Calculated properties

Task: estimate the vdW-DF result for CsCl-type LaTl in Pm-3m, cubic.
Answer: average volume per atom 33.7 Å³ per atom
When it is measured, the volume is 30.49 Å³/atom (diffraction).

Q: What does DFT (PBEsol) give for AlB2-type ZrB2 in P6/mmm?
A: The near-Fermi-level density of states (DOS, window half-width ≈ 0.2 eV) is 0.104 states/eV per atom, the polarization-averaged intraband plasma energy is 4.448 eV, the ab-plane unscreened plasma frequency is 4.524 eV, the c-axis Drude plasma frequency is 4.293 eV, the orientation-averaged ρλ product is 22.83 10⁻¹⁶ Ω m² and the ρ0λ within the basal plane is 22.03 10⁻¹⁶ Ω m².

Task: estimate the DFT (PBEsol) result for Al3InSb4 in P-43m, cubic.
Answer: average volume per atom 30.5 Å³ per atom

Q: What does DFT-LDA give for KO3Br in R3m (+3.6% biaxial strain in the (0001) plane)?
A: The hole eff. mass (directional harmonic avg.) is 1.940 m0, the energy relative to the unstrained structure is 6.813 meV atom⁻¹ and the half-trace of the in-plane stress tensor (compression negative) is 1.869 GPa.

Q: What does PET-OMAD-S+D3(BJ) (machine-learned potential) give for MgZnO2 in P6_3mc, hexagonal?
A: The average κL at 300 K is 35.45 W/m·K, the κ_lat ⊥ c at 300 K is 41.64 W/m·K, the lattice contribution to the c-axis thermal conductivity at 300 K is 23.07 W/m·K and the average lattice thermal conductivity of the isotopically pure crystal at 300 K is 38.76 W/m·K.

Task: estimate the LAK result for pyrite-type magnesium ditelluride.
Answer: hole eff. mass (directional harmonic avg.) 0.571 m0

Q: What does Stillinger-Weber (force field) give for zinc-blende ZnSe in F-43m (+2% biaxial strain in the (001) plane, other dimensions held)?
A: The energy relative to the unstrained structure is 8.087 meV atom⁻¹ and the half-trace of the in-plane stress tensor (compression negative) is 2.822 GPa.

Task: estimate the DFT (PBEsol) result for YAl2 in Fd-3m.
Answer: polycrystalline Poisson's ratio ν (Hill average) 0.199, polycrystalline longitudinal elastic wave velocity vl 6.514 km/s, shear sound speed (polycrystalline) 3.995 km/s and Debye temperature (elastic) 485.1 K
Experimentally, it has a Debye temperature of 289 K (MgCu2 type, from Bloch-Grüneisen fit to resistivity, Bloch-Grüneisen resistivity fit).

Task: estimate the HSEsol result for K4ZnAsP in R3m, rhombohedral (remark: doubtful: it includes the strain energy of another functional's geometry).
Answer: ΔE_mix vs. R-3m K4ZnP2 and R-3m K4ZnAs2 0.856 meV atom⁻¹

Task: estimate the r2SCAN meta-GGA result for Pd in Fm-3m (at 15 GPa).
Answer: average volume per atom 14.0 Å³ per atom
As measured, Pd (Fm-3m) at ambient pressure has a volume of 14.71 Å³/atom (diffraction).

Task: estimate the HSE06 hybrid DFT result for Janus SnSSe (+2% (0001) biaxial strain).
Answer: theoretical electronic band gap 1.30 eV
Experiment gives SnSSe (alloy, P-3m1) a band gap of 1.59 eV (nanostructure, diffuse reflectance).

Task: estimate the DFT (PBEsol) result for CoNiSi2 in P4/mmm, tetragonal.
Answer: lattice parameter along the a axis 2.770 Å, unit-cell edge length c 5.550 Å, ρ_calc 6.778 g cm⁻³ and average nearest-neighbor distance 2.392 Å

Q: What does DFT-LDA give for NbWSi4 in P4/mmm?
A: The near-Fermi-level density of states (DOS, window half-width ≈ 0.2 eV) is 0.235 states/eV per atom.

Q: What does DFT (PBEsol) give for AlAg in P3m1, trigonal?
A: The e-ph resistivity at 300 K (I ∥ ab) is 8.740 micro-ohm cm, the ρph(300 K) along c is 9.541 micro-ohm cm, the electron-phonon mass enhancement parameter λ is 0.418 and the mean free path of electrons at 300 K is 14.53 nm.

Q: What does DFT (PBE) give for lutetium in P6_3/mmc, hexagonal (+1% (0001) biaxial strain)?
A: The lowest zone-center optical phonon frequency (negative if imaginary) is 70.06 1/cm.

Task: estimate the HSE06 hybrid DFT result for zinc oxide (+2% (0001) biaxial strain).
Answer: theoretical direct band gap 2.518 eV
In the lab, unstrained ZnO (P63mc) shows a band gap of 3.37 eV (300 K).

Q: What does DFT (PBE) give for hexagonal close-packed zinc (-1.2% (0001) biaxial strain) (remark: doubtful: the average over energy may be far from the value at the Fermi level itself, and can even change the other way)?
A: The near-Fermi-level density of states (DOS, window half-width ≈ 0.2 eV) is 0.199 states/eV per atom.

Q: What does r2SCAN meta-GGA give for CuIr in P4/mmm (remark: doubtful: it includes the strain energy of another functional's geometry)?
A: The E_form is 0.27 eV atom⁻¹.

Task: estimate the PW91 result for NiPtCu2 in I4/mmm, tetragonal (remark: doubtful).
Answer: near-Fermi-level density of states (DOS, window half-width ≈ 0.2 eV) 1.017 states/eV per atom

Task: estimate the rev-vdW-DF2 result for AlBN2 in Pm, monoclinic.
Answer: bulk modulus 137 GPa

Q: What does DFT (PBE) give for Hf3Ge in Pm-3n?
A: The E_form is -0.22 eV atom⁻¹.

Task: estimate the DFT (PBEsol) result for PtSnO2 in R-3m, rhombohedral (remark: doubtful).
Answer: average Fermi velocity 4.983 10⁵ m/s

Task: estimate the HSE06@PBE result for chalcopyrite silver aluminum telluride.
Answer: theoretical electronic band gap 2.01 eV
In the lab, it shows a band gap of 2.27 eV (chalcopyrite, direct).

Task: estimate the DFT (PBE) result for bromellite (beryllium oxide) (remark: without LO-TO splitting).
Answer: highest-frequency Γ mode without LO–TO splitting 859 1/cm
Measurements on it find a highest zone-centre phonon of 1097 cm⁻¹ (bromellite, Raman).

Task: estimate the TPSS result for AgMo3 in Pm-3m, cubic (lattice parameters set to AgAl3 values).
Answer: near-Fermi-level density of states (DOS, window half-width ≈ 0.2 eV) 0.646 states/eV per atom and average Fermi velocity 5.961 10⁵ m/s

Q: What does DFT (PBE) give for NaNSiO in R3m, rhombohedral?
A: The average volume per atom is 17.5 Å³ per atom.

Task: estimate the DFT (PBEsol) result for LaVBN in P4/nmm (remark: without LO-TO splitting).
Answer: highest-frequency Γ mode without LO–TO splitting 1022 1/cm

Q: What does DFT (PBEsol) give for L12 Pt3Sn in Pm-3m, cubic?
A: The average volume per atom is 16.1 Å³ per atom.
Experiment gives it a volume of 16.00 Å³/atom (diffraction).

Task: estimate the WC result for iron disulfide in Pa-3, cubic (lattice parameters set to RuS2 values) (remark: doubtful).
Answer: theoretical direct band gap 0.479 eV

Q: What does DFT-LDA give for LiGaGe in P6_3mc, hexagonal?
A: The average volume per atom is 16.5 Å³ per atom.
Measurements on it find a volume of 17.07 Å³/atom (diffraction).

Q: What does DFT (PBEsol) give for IrRhCu2 in P3m1, trigonal?
A: The near-Fermi-level density of states (DOS, window half-width ≈ 0.2 eV) is 0.935 states/eV per atom, the average Fermi velocity is 3.676 10⁵ m/s, the Voigt–Reuss–Hill shear modulus is 104.4 GPa, the Young's modulus (Voigt–Reuss–Hill average) is 273.4 GPa, the c11 is 432.8 GPa and the c12 is 180.9 GPa.

Q: What does r2SCAN meta-GGA give for YNi2Si2 in I4/mmm, tetragonal?
A: The average volume per atom is 14.8 Å³ per atom.
As measured, YNi2Si2 (I4/mmm) has a volume of 14.97 Å³/atom (diffraction).